Crystal	Space group	System	measured	Method	Remark	Result
AgGaCl4	I-4	-	-	r²SCAN	without LO-TO splitting	highest optical phonon frequency at Γ 364 cm^-1
Ga3Al4P7	I-4m2	-	-	HSE	-	calculated lowest direct band-gap energy E_dir 2.319 eV
ZrSn2S3Se3	R3	-	-	HSE06+D3(BJ)	-	calculated band-gap energy 1.06 eV
corundum-type V2O3	R-3c	-2.4% biaxial strain in the (10-10) plane	unstrained V2O3 (R-3c): density = 4.84 g/cm³ (specific gravity); unstrained V2O3 (corundum, R-3c): a = 4.952, c = 14.005 Å (298 K)	r²SCAN	-	c 13.68 angstrom; D_calc 5.063 g cm⁻³; mean nearest-neighbour distance 1.940 angstrom; shortest V nearest-neighbour distance 1.935 angstrom; maximum first-shell V–neighbour separation r_max 2.065 angstrom; ε_zz (z normal to the (10-10) plane) 3.181 %
SrNiTeO6	P312	-	-	r²SCAN	-	calculated lowest direct band-gap energy E_dir 1.719 eV
HfRuNiSi2	I-4m2	-	-	vdW-DF-C09	-	cell volume per atom 14.3 Å³/atom
ZnMoO4	I4_1/a	-	ZnMoO4 (P2/c): highest zone-centre phonon = 878 cm⁻¹ (powder, FT-Raman)	r2SCAN+rVV10	without LO-TO splitting	highest optical phonon frequency at Γ 868 cm^-1
PbGeSi2O8	Immm	-	-	DFT-LDA	-	ΔH_f -2.22 eV per atom
LiAl3	Cmmm	-	-	r²SCAN	-	D_calc 2.263 g cm⁻³; mean nearest-neighbour distance 2.785 angstrom; cell parameter a 5.571 angstrom; b-axis lattice constant 8.122 angstrom; c 2.850 angstrom; average distance from the Li site to its 12 nearest neighbors 2.836 angstrom
K2SrMgP2	P-4m2	-	-	HSE	-	D_calc 2.316 g cm⁻³; mean nearest-neighbour distance 3.006 angstrom; cell parameter a 4.862 angstrom; c 7.645 angstrom; average distance from the Sr site to its 4 nearest neighbors 2.866 angstrom
RbCsAg3AuSb2	Cm	-	-	GGA-PBEsol	doubtful	total (electronic + ionic) dielectric constant 18.0
Sc2HfCu	P4/mmm	-	-	HSE	-	bulk modulus B 82 GPa
H2InI5	P1	-	-	vdW-DF2	-	cell volume per atom 40.5 Å³/atom
V4CrNi	P4/mmm	-	-	PET-OMat-S (machine-learned potential)	without LO-TO splitting	highest optical phonon frequency at Γ 308 cm^-1
AcRhH6	R-3m	-3% biaxial strain in the (0001) plane	-	HSE	-	cell parameter a 4.644 angstrom; c 12.36 angstrom; D_calc 7.248 g cm⁻³; mean nearest-neighbour distance 1.756 angstrom; shortest Rh nearest-neighbour distance 1.636 angstrom; maximum first-shell Rh–neighbour separation r_max 1.636 angstrom
NiSn	P6_3/mmc	+1.5% axial strain along [0001] at fixed cross-section	-	HSE	without LO-TO splitting	highest optical phonon frequency at Γ 248 cm^-1
Rb2SeI6	Fm-3m	-	-	r²SCAN	-	cell volume per atom 42.3 Å³/atom
rutile SnO2	-	biaxially strained by +3.6% in the (110) plane	unstrained SnO2 (P42/mnm): volume = 11.91 Å³/atom (diffraction)	PBEsol+D3	-	cell volume per atom 12.7 Å³/atom
RbCrS2	R3m	biaxially strained by +1% in the (10-10) plane	-	HSE	without LO-TO splitting	highest optical phonon frequency at Γ 344 cm^-1
Ba3AlO5	I4/mcm	-	-	SCAN	-	near-Fermi-level density of states (DOS, window half-width ≈ 0.4 eV) 0.786 states/eV per atom
ordered BaMgAl2.5Ga0.5	C222	-	-	r2SCAN+D3(BJ)-ATM	-	cell volume per atom 24.6 Å³/atom
D022 TaAl3	I4/mmm	-1.5% biaxial strain in the (100) plane, other dimensions held	unstrained TaAl3 (I4/mmm): band gap = 0 eV (metallic, no gap)	rSCAN	-	calculated band-gap energy 0.00 eV
NiAu4Cu	P4/mmm	-	-	DFT-LDA	-	calculated band-gap energy 0.00 eV
LiYLuF7	Amm2	-	-	PET-MAD-S 1.6+D3(BJ) (machine-learned potential)	without LO-TO splitting	highest optical phonon frequency at Γ 538 cm^-1